First-principles data

[rVV10] boron nitride (space group #194), under biaxial strain of -0.5% in the (0001) plane: calculated band gap = 3.62 eV; vs experimental value: unstrained BN (hexagonal (hBN), P63/mmc): optical gap 5.9 eV (electron energy loss spectroscopy)
[PBEsol] SnGeSi4 (space group #8), [100] axis strained uniaxially by +2.4%: calculated band gap = 0.00 eV
[LDA] W3MoS8 (space group #187), under biaxial strain of +3% in the (0001) plane: calculated band gap = 0.35 eV; vs experimental value: Mo0.25W0.75S2 (alloy, P63/mmc): band gap 2.27 eV (1 layer, 300 K, scanning tunnelling spectroscopy)
[PBEsol] Pt3PdSi4 (space group #6), under biaxial strain of -1% in the (010) plane: calculated band gap = 0.00 eV
[optB88-vdW] WNb2ReS8 (space group #187): calculated band gap = 0.00 eV
[HSE06@PBE] PbSrZr2O6 (space group #123): calculated band gap = 4.49 eV
[HSE06@PBE] CaMgH4 (space group #11), (010)-plane biaxial strain: -2.25%, cell clamped out of plane: calculated band gap = 3.29 eV
[PBEsol] SbTe2, sheet, on the lattice of CoTe2: calculated band gap = 0.00 eV
[PBE] RuCo (space group #156): calculated band gap = 0.00 eV
[PBEsol] Pb2TiSnO6 (space group #25), at p = 6 GPa: calculated band gap = 2.45 eV
[HSE06@PBE] SnTeO4 (space group #65): calculated band gap = 1.46 eV
[LDA] La2ZnTi3O10 (space group #119), at p = 12 GPa: calculated band gap = 1.71 eV